Calculated properties

Q: What does our DFT code (r2SCAN) give for GaAs, doped with 10^19.8 cm⁻³ Zn, grown at 695 °C with anion share 0.9 (remark: in holes, at the solubility limit)?
A: The log10 of the doping limit per cubic centimeter is 20.25.

Q: What does r2SCAN give for the (010) surface of Zr3Be4 (Immm)?
A: The γ_surf is 1.49 J m⁻².

Task: estimate the VASP (PBEsol with hybrid band edges) result for GaP grown at 720 °C (anion share 0.5) with Be at a doping level of 10^16.9 cm⁻³.
Answer: log₁₀ of the hole density in cm⁻³ 16.88, acceptor depth 0.0392 eV and thermodynamic supersaturation -0.751 eV

Q: What does r2SCAN give for RaBa3Cu2Si2 (Pmmn) (no spin)?
A: The ρ_calc is 5.43 g cm⁻³, the E_coh per atom is 3.35 eV per atom and the electronic DOS g(E_F) is 0.485 per eV per atom.

Q: What does a Pourbaix diagram (r2SCAN, with tabulated energies of ions and oxides) give for Mg3Pd13Sb2 (P4/mmm) (pH: 7)?
A: The Pourbaix decomposition energy at pH 7 and 0 V is 0.43 eV per atom, the atomic fraction lost to dissolution or gas evolution at pH 7 and 0 V (excluding O and H) is 17 % and the PBR based on oxygen-containing solid products (pH 7, 0 V) is 0.0.

Q: What does r2SCAN give for Sr2Ta2O7 (Fd-3m)?
A: The ρ_calc is 7.16 g cm⁻³, the decomposition energy ΔE_d (compound minus competing phases) is 56 meV atom⁻¹ and the E_coh per atom is 6.85 eV per atom.

Q: What does r2SCAN+rVV10 give for In3SnBr5 (P21/m, #11)?
A: The ρ_calc is 4.96 g cm⁻³, the decomposition energy ΔE_d (compound minus competing phases) is 31 meV atom⁻¹ and the E_coh per atom is 2.84 eV per atom.

Task: estimate the r2SCAN result for Rh2Sb (Pnma).
Answer: enthalpy of formation -0.37 eV per atom

Task: estimate the r2SCAN-D4 result for Zr-FER (silica framework with 0 Ge).
Answer: energy released on binding CH3CN 115 kJ mol⁻¹, mass density (ρ) 1.86 g cm⁻³ and diameter of the largest free sphere (D_f) 4.1 angstrom

Q: What does r2SCAN+rVV10 give for V3AlH (Pm-3m, #221)?
A: The enthalpy of formation is -0.25 eV per atom.

Q: What does r2SCAN+rVV10 give for BiSeI (P3m1)?
A: The ρ_calc is 6.62 g cm⁻³, the decomposition energy ΔE_d (compound minus competing phases) is 8 meV atom⁻¹ and the E_coh per atom is 2.72 eV per atom.
Experimentally, BiSeI (Pnma) has a density of 7.16 g/cm³ (298 K, X-ray).

Q: What does HSE (25% exact exchange in Si, 33% in Ge) give for Ga-doped Ge (10^20.16 cm⁻³) grown at 900 °C?
A: The acceptor depth is 0.00983 eV.

Task: estimate the r2SCAN+rVV10 result for Na2Si4O9 (C2).
Answer: net spin moment 0.00 μB per atom

Q: What does r2SCAN give for NiCuAl3 (P3m1)?
A: The calculated E_gap is 0.00 eV.

Q: What does r2SCAN give for H–Si4–CH3 at an electron doping level of 1.55×10¹³ cm⁻²?
A: The bandgap Stark shift is -48 meV, the V_G is 2.09 V and the capacitive effective thickness is 1.73 nm.

Q: What does HSE06 give for BiCd2InO6 (R3, #146)?
A: The calculated smallest valence-to-conduction band separation at the same k-point is 1.63 eV.

Q: What does VASP (PBEsol with hybrid band edges) give for a 4H-SiC crystal grown in hydrogen (10^−1 bar, 1800 °C, anion share 1) with Al incorporated at 10^19.95 cm⁻³ (remark: hydrogen from H2 or its compound with the anion, whichever gives it the lower chemical potential)?
A: The log₁₀ of the hole density in cm⁻³ is 17.48, the acceptor depth is 0.354 eV, the base-10 logarithm of the compensating charge per cubic centimeter is 17.58 and the thermodynamic supersaturation is 0.0930 eV.

Q: What does PBEsol give for SrThSc2Si2 (P4/nmm, #129)?
A: The V/N is 24.6 Å3/atom.

Q: What does HSE06, with the vacuum from r2SCAN+rVV10 give for the HgS2O7 (010) surface (C2/c, #15)?
A: The ionization energy (HSE06) is 10.02 eV and the electron affinity χ of the lowest-energy surface calculated with HSE06 is 6.00 eV.

Q: What does counterpoise-corrected MP2/CBS with CCSD(T) correction for pairs and strains give for (HF)3(H2S)(NH2F)?
A: The cluster binding energy per molecule is 27.4 kJ mol⁻¹.

Q: What does r2SCAN give for Cu2Sb (dicopper antimonide) (P4/nmm, #129)?
A: The enthalpy of formation is 0.03 eV per atom.
Experimentally, it has a formation enthalpy of -12.6 kJ/mol (298 K).

Q: What does HSE06 give for NaCaAcCl6 (P3, #143)?
A: The calculated E_gap is 6.49 eV.

Task: estimate the r2SCAN result for Lu3InS6 (R3, #146).
Answer: V/N 23.4 Å3/atom

Task: estimate the r2SCAN result for ErCoGe2 (Cmcm, #63).
Answer: enthalpy of formation -0.59 eV per atom